We ran PBE on a neutral N vacancy (next to 4 Ga and 2 Ti) in TiGa3N4 [Pm-3m] (32-atom cell) and found that its avg. 1NN radial relaxation around the defect (+ outward, − inward) is -0.119 Å and its greatest distance moved by any host atom is 0.283 Å. When Br substituting for S in CsCrS2 [R-3m] (1 in 14) is calculated with vdW-DF-cx, the computed max. energy gap near EF is 0.833 eV and the computed energy of the lowest unoccupied state relative to the highest occupied state is 0.042 eV. When GaAl5N6 [P31m] is calculated with PBEsol, the length of lattice vector a is 5.409 Å, the c is 5.024 Å, the density is 3.766 g/cm3, the average nearest-neighbour interatomic distance is 1.895 Å and the shortest interatomic distance is 1.885 Å. We ran PBE on a Sc2InN3(010) slab [Immm] (4.6 Å slab) and found that its computed minimum direct band gap is 1.629 eV. We ran rev-vdW-DF2 on NbMo3S4Se4 [Pm] and found that its DOS within ~0.4 eV of EF is 0.337 states/eV per atom. When a F_O center in antiperovskite lithium oxide chloride (1-in-8 replacement) is calculated with HSE06, the computed max. energy gap near EF is 6.139 eV and the computed energy of the lowest unoccupied state relative to the highest occupied state is 0.000 eV. We ran PBE on TaMn2Al [Fm-3m] and found that its magnetization M is 0.50 μ_B/atom. When natroxalate (NaCO2) is calculated with r²SCAN, the cell volume per atom is 11.6 Å³ per atom. In experiments on NaCO2 (P21/c), the volume is 11.92 Å³/atom (295 K, diffraction).